DFT-PBEsol predicts that AuV2 (P-1) has a DOS near E_F (about ±0.4 eV) of 1.019 states/eV per atom.
DFT (LDA) gives YCl (C2/m) a DOS near E_F (about ±0.4 eV) of 1.121 states/eV per atom.
DFT-PBEsol predicts that CdMgCa10 (I4/mmm) has a DOS near E_F (about ±0.4 eV) of 1.058 states/eV per atom, a shear modulus (VRH average) of 11.30 GPa, a Young's modulus E in the Hill approximation of 28.66 GPa, a highest Γ-point phonon frequency of the simulation cell of 205.9 cm⁻¹, a mixing enthalpy with respect to P4/mmm Ca5Mg and P4/mmm Ca5Cd of 2.375 meV per atom and a Voigt-Reuss-Hill Poisson ratio ν_VRH of 0.268.
PBEsol+SOC gives C14 MoBe2 a DOS near E_F (about ±0.4 eV) of 0.303 states/eV per atom.
BLYP gives Sn4Ge7Si (P3m1) (-3% biaxial strain parallel to (0001), zero out-of-plane strain) (remark: doubtful) a DOS near E_F (about ±0.4 eV) of 0.202 states/eV per atom and an elastic strain energy of 17.56 meV per atom.
hybrid DFT (HSE06) predicts that Zr2HfC2 (C2/m) has a DOS near E_F (about ±0.4 eV) of 0.342 states/eV per atom.
DFT-PBEsol gives Mn2Fe2In3Ga (Fmmm) (remark: not the ground state) a DOS near E_F (about ±0.4 eV) of 0.823 states/eV per atom, a spin polarization ratio near the Fermi energy of -40.80 %, a shear modulus (VRH average) of 51.46 GPa, a Young's modulus E in the Hill approximation of 131.0 GPa, a highest Γ-point phonon frequency of the simulation cell of 264.4 cm⁻¹ and a maximum spin magnetic moment on a single atom of 3.010 Bohr magnetons.
optB86b-vdW predicts that Fe2As2O7 (C2/m) has a DOS near E_F (about ±0.4 eV) of 0.498 states/eV per atom, a spin polarization ratio near the Fermi energy of -97.27 % and a maximum spin magnetic moment on a single atom of 3.621 Bohr magnetons.
rSCAN gives PdNiNb2Hf2 (P4mm) a DOS near E_F (about ±0.4 eV) of 0.767 states/eV per atom.
vdW-DF-cx predicts that BaYAg2 (P4/mmm) has a DOS near E_F (about ±0.4 eV) of 0.783 states/eV per atom.
BEEF-vdW predicts that Ir3CoLa4Ge4 (I-42m) has a DOS near E_F (about ±0.4 eV) of 0.656 states/eV per atom, a spin polarization ratio near the Fermi energy of 10.01 % and a maximum spin magnetic moment on a single atom of 0.873 Bohr magnetons.
AM05 predicts that Al3Nb3Si2C4 (P-3m1) has a DOS near E_F (about ±0.4 eV) of 0.327 states/eV per atom.
mBEEF predicts that SnMoS3Se (C2/m) (at the lattice parameters of ZrSnS3Se) has a DOS near E_F (about ±0.4 eV) of 0.537 states/eV per atom.
HISS gives Ga4Sc3HfSb4 (I4mm) (at the lattice parameters of HfTi3Ga4Sb4) a DOS near E_F (about ±0.4 eV) of 0.380 states/eV per atom.
BEEF-vdW predicts that Fe3N2 (I4/mmm) (-0.75% uniaxial deformation along [100]) (remark: not the ground state) has a DOS near E_F (about ±0.4 eV) of 1.106 states/eV per atom, a maximum spin magnetic moment on a single atom of 2.461 Bohr magnetons, an elastic strain energy of 0.724 meV per atom and an applied uniaxial stress (σ > 0 for tension) of -1.637 GPa.
DFT (LDA) predicts that TiZrSe6 (Pm) has a DOS near E_F (about ±0.4 eV) of 0.249 states/eV per atom.
BEEF-vdW gives WHfSi (Pnma) a DOS near E_F (about ±0.4 eV) of 0.415 states/eV per atom.
DFT-PBEsol gives Al2Ru3Ta (P4/mmm) a DOS near E_F (about ±0.4 eV) of 0.421 states/eV per atom.
r²SCAN+SOC predicts that AlInB2SbP3 (Pmm2) has a DOS near E_F (about ±0.4 eV) of 0.146 states/eV per atom and a mixing enthalpy with respect to Pmm2 InAlB2P4 and Pmm2 InAlB2Sb4 of 36.39 meV per atom.
DFT-PBEsol predicts that Ni3Fe3SbAs2 (P-62m) (remark: not the ground state) has a DOS near E_F (about ±0.4 eV) of 0.870 states/eV per atom, a spin polarization ratio near the Fermi energy of -47.96 %, a shear modulus (VRH average) of 35.07 GPa, a Young's modulus E in the Hill approximation of 97.71 GPa, an elastic tensor component C11 of 220.6 GPa and an elastic tensor component C12 of 130.2 GPa.
DFT (LDA) gives AlCo3 (Pm-3m) a DOS near E_F (about ±0.4 eV) of 1.435 states/eV per atom, a spin polarization ratio near the Fermi energy of -79.32 % and a maximum spin magnetic moment on a single atom of 1.346 Bohr magnetons.
DFT-PBEsol gives PbSn3Ge4Si4 (P1) a DOS near E_F (about ±0.4 eV) of 0.092 states/eV per atom, a shear modulus (VRH average) of 36.45 GPa, a Young's modulus E in the Hill approximation of 91.08 GPa, a highest Γ-point phonon frequency of the simulation cell of 416.2 cm⁻¹, a mixing enthalpy with respect to C2/m SnGeSi and C2/m PbGeSi of 3.936 meV per atom and a Voigt-Reuss-Hill Poisson ratio ν_VRH of 0.249.
DFT (r2SCAN) predicts that Al9NiTi2 (P-1) has a DOS near E_F (about ±0.4 eV) of 0.441 states/eV per atom, a shear modulus (VRH average) of 53.77 GPa, a Young's modulus E in the Hill approximation of 138.4 GPa, a highest Γ-point phonon frequency of the simulation cell of 424.8 cm⁻¹, a Voigt-Reuss-Hill Poisson ratio ν_VRH of 0.287 and a longitudinal wave speed c_L in a polycrystal of 7.074 km/s.
SCAN predicts that NiHfGe (Pnma) has a DOS near E_F (about ±0.4 eV) of 0.361 states/eV per atom.
DFT-PBEsol predicts that AuRh3Ta2 (Pm) has a DOS near E_F (about ±0.4 eV) of 0.654 states/eV per atom, a highest Γ-point phonon frequency of the simulation cell of 237.7 cm⁻¹ and a mixing enthalpy with respect to Cmcm TaRh2 and Cmcm TaAu2 of -11.27 meV per atom.
WC gives Nb2Ta (P4/mmm) a DOS near E_F (about ±0.4 eV) of 1.413 states/eV per atom.
PBEsol+SOC gives Ni10PdMn (C2/m) a DOS near E_F (about ±0.4 eV) of 1.393 states/eV per atom, a maximum spin magnetic moment on a single atom of 3.306 Bohr magnetons and a maximum on-site orbital magnetic moment (absolute value) of 0.045 Bohr magnetons.
DFT-PBEsol predicts that Ti8TaZrHf2 (C2/m) has a DOS near E_F (about ±0.4 eV) of 1.157 states/eV per atom, a shear modulus (VRH average) of 47.78 GPa, a Young's modulus E in the Hill approximation of 126.9 GPa, a highest Γ-point phonon frequency of the simulation cell of 263.9 cm⁻¹, a mixing enthalpy with respect to Immm HfZrTi4 and Immm HfTaTi4 of 3.243 meV per atom and a Voigt-Reuss-Hill Poisson ratio ν_VRH of 0.328.
DFT (r2SCAN) predicts that TaNbWMo (I4/mmm) has a DOS near E_F (about ±0.4 eV) of 0.716 states/eV per atom, a highest Γ-point phonon frequency of the simulation cell of 248.4 cm⁻¹ and a mixing enthalpy with respect to P4/mmm Ta2WMo and P4/mmm Nb2WMo of -0.428 meV per atom.
DFT (LDA) gives PbSc2 (P63/mmc) a DOS near E_F (about ±0.4 eV) of 1.352 states/eV per atom.
OFR2 predicts that CsCl-type AlFe has a DOS near E_F (about ±0.4 eV) of 1.105 states/eV per atom, a spin polarization ratio near the Fermi energy of -68.44 % and a maximum spin magnetic moment on a single atom of 0.728 Bohr magnetons. Measurements on it find an ordered moment of 0 μB (for Fe).
DFT-PBEsol predicts that CrVNb4 (Amm2) has a DOS near E_F (about ±0.4 eV) of 1.317 states/eV per atom, a shear modulus (VRH average) of 32.87 GPa, a Young's modulus E in the Hill approximation of 93.27 GPa, a highest Γ-point phonon frequency of the simulation cell of 254.8 cm⁻¹, a mixing enthalpy with respect to Cmmm V5Cr and Cmmm Nb5Cr of 26.29 meV per atom and a Voigt-Reuss-Hill Poisson ratio ν_VRH of 0.419.